First-principles data

Calculations on orthorhombic holmium aluminum germanide (Ho₂AlGe₂) (Immm, no. 71) with r2SCAN meta-GGA yield a V/N of 20.9 Å3/atom. With phonons alone in r2SCAN, at 300 K, we obtain for rocksalt ScBi (Fm3̄m, no. 225) a r2SCAN electron mean free path at 300 K of 28.9 nm. Calculations on orthorhombic cesium gold fluoride (Cs₂AuF) (Cmcm, no. 63) with r2SCAN+rVV10 yield a formation energy per atom of -1.60 eV per atom. With r2SCAN meta-GGA, we obtain for tetragonal calcium yttrium sulfide (CaYS₂) (I4₁/amd, no. 141) a density ρ of 3.68 g cm⁻³, a signed distance to the hull of all other phases (positive above) of 24 meV per atom, an atomization energy per atom of 5.37 eV per atom and a DOS(EF) of 0.33 per eV per atom. With the Bethe-Salpeter equation (on r2SCAN's bands, from G0W0's gap), we obtain for antifluorite K₂O (Fm3̄m, no. 225) (gap: G0W0) a calculated first bright exciton energy (based on the G0W0 gap) of 3.39 eV. With isotropic Eliashberg theory in r2SCAN, we obtain for tetragonal lithium strontium palladium hydride (LiSr₂PdH₆) (P4/mmm, no. 123) a r2SCAN-based critical temperature within the isotropic Migdal–Eliashberg formalism of 11.8 K. With DFT (PBEsol), we obtain for LiPtBi (F-43m) a net magnetic moment μ of 0.00 Bohr magnetons per atom. With r2SCAN meta-GGA, we obtain for LiPbTb3Te3 (Pm-3m) a formation energy per atom of -1.40 eV per atom. In experiments on BaH2 (C29, Pnma), the density is 4.21 g/cm³. Calculations on Ni2In-type BaH₂ with r2SCAN meta-GGA yield a density ρ of 4.52 g cm⁻³, a signed distance to the hull of all other phases (positive above) of 20 meV per atom and an atomization energy per atom of 2.85 eV per atom. With r2SCAN meta-GGA, we obtain for Rb4HgC16 (P-3m1) a net magnetic moment μ of 0.00 Bohr magnetons per atom. Measurements on BeP2O6 (P21/c) find a volume of 11.51 Å³/atom (diffraction). With a learned potential, on a structure that the potential relaxed and DFT didn't, we obtain for monoclinic BeP₂O₆ (Pc, no. 7) a volume after relaxation with a machine-learning interatomic potential instead of DFT of 13.49 Å3/atom, a MLIP formation energy (MLIP-relaxed structure, no DFT relaxation) of -2.625 eV per atom and an energy relative to competing phases from a machine-learning potential, on a geometry optimized with the potential but not with DFT of 22 meV per atom. Calculations on NaLa5Ti5O18 (R3) with r2SCAN meta-GGA yield a net magnetic moment μ of 0.00 Bohr magnetons per atom. Calculations on monoclinic Ba(SCN)₂ (C2/c, no. 15) with r2SCAN meta-GGA yield a formation energy per atom of -0.59 eV per atom. Calculations on tetragonal Ta₂WRu intermetallic (P4/mmm, no. 123) with DFT (PBEsol) yield a room-temperature resistivity of 12.8 μΩ-cm. Calculations on tetragonal calcium lanthanum cobalt boride (CaLaCo₄B₄) (P4/mmm, no. 123) with r2SCAN+rVV10 yield a net magnetic moment μ of 0.00 Bohr magnetons per atom. With r2SCAN+rVV10, we obtain for Al5AsO9 (P-3) a formation energy per atom of -3.02 eV per atom. As measured, NaSbO3 (R-3) has a band gap of 3.6 eV (ilmenite). Calculations on brizziite (NaSbO₃) with HSE06 hybrid DFT yield a calculated direct gap Eg^dir of 4.93 eV. Calculations on MgPd6PbB (F-43m) with r2SCAN meta-GGA yield a density ρ of 10.65 g cm⁻³, a signed distance to the hull of all other phases (positive above) of 2 meV per atom, an atomization energy per atom of 4.37 eV per atom and a DOS(EF) of 0.48 per eV per atom. Calculations on tetragonal Ba₆CdSn₃Nb₂O₁₈ (I4/m, no. 87) with r2SCAN meta-GGA yield a formation energy per atom of -2.69 eV per atom. Measurements on BiTeI (P3m1) find a band gap of 0.36 eV (trigonal polar layered, optical spectroscopy). With HSE06+D3, we obtain for BiTeI (P3m1) a calculated band gap Eg of 1.56 eV. Calculations on Hg2PO3F (Cm) with vdW-DF3-opt2 yield a net magnetic moment μ of 0.00 Bohr magnetons per atom. With r2SCAN meta-GGA, we obtain for Ta3NTe3 (P63/m) a net magnetic moment μ of 0.00 Bohr magnetons per atom. Calculations on rhombohedral Ag₂GeWO₆ (R3̄, no. 148) with r2SCAN meta-GGA yield a net magnetic moment μ of 0.00 Bohr magnetons per atom. Calculations on cubic niobium antimonide (Nb₃Sb) (Pm3̄n, no. 223) with r2SCAN meta-GGA yield a formation energy per atom of -0.36 eV per atom.